First-principles data

* Al2Ga3P4N (R3m): GGA-PBEsol (remark: without LO-TO splitting) highest optical phonon frequency at Γ 584 cm-1
* barium platinum nitride (Ba3PtN) (Pm-3m): r2SCAN meta-GGA mean atomic volume 31 Å³ per atom
* half-Heusler CoTiSb: GGA-PBEsol calculated minimum vertical band gap 1.792 eV
* V4GaSi (P4/mmm): SCAN calculated energy band gap 0.0 eV
* Y2GaC (R-3m): GGA-PBEsol electronic density of states near the Fermi level (within about 0.2 eV) 0.888 states/eV per atom, average band velocity magnitude at EF 2.988 10⁵ m/s, G_VRH 35.59 GPa, polycrystalline Young's modulus (Hill) 91.34 GPa, elastic stiffness constant C11 143.6 GPa, elastic stiffness constant C12 47.66 GPa
* Zn2Mg2STe3 (Pmm2): HSE06 hybrid DFT mean atomic volume 29 Å³ per atom
* Cu3Au-type Au3Pd: r2SCAN meta-GGA electrical resistivity at 300 K 3 uOhm cm
* BCl3 (P63/m), at 3 GPa: r2SCAN+D3(BJ) (remark: without LO-TO splitting) highest optical phonon frequency at Γ 938 cm-1
* α-GeTe, -2.4% biaxial strain in the (10-10) plane: mBEEF mean atomic volume 26 Å³ per atom; vs expt.: unstrained GeTe (Fm-3m): volume 27.27 Å³/atom (diffraction)
* ordered W0.25Mo0.75C (P-6m2): HSE12 electronic density of states near the Fermi level (within about 0.2 eV) 0.134 states/eV per atom
* SnPbScI7 (Cm): PET-OMAD-S (machine-learned potential) G_VRH 7.92 GPa, polycrystalline Young's modulus (Hill) 19.37 GPa, Voigt-Reuss-Hill Poisson ratio ν_VRH 0.223, aggregate compressional wave velocity VP 2.004 km/s, transverse acoustic velocity vT in polycrystalline form 1.197 km/s, Debye temperature from elastic wave velocities 117.5 K
* intermetallic Zr2AgAl3 (R-3m): EAM (force field) frequency of the lowest Γ-point optical mode (negative values denote imaginary frequencies) 82.18 cm-1
* La2Co4ZnGe3 (P-4m2): HSE06 hybrid DFT enthalpy of formation -0.2 eV per atom
* B11 AgTi, +0.8% uniaxial strain along [110]: HSE06 hybrid DFT mean atomic volume 17 Å³ per atom; vs expt.: unstrained AgTi (P4/mmm): volume 17.17 Å³/atom (diffraction)
* MgCd4S3Te2 (R3m): r2SCAN meta-GGA enthalpy of formation -0.8 eV per atom
* Cd5SSe3Te (Imm2): GGA-PBEsol transverse acoustic velocity vT in polycrystalline form 1.656 km/s, Debye temperature from elastic wave velocities 181.7 K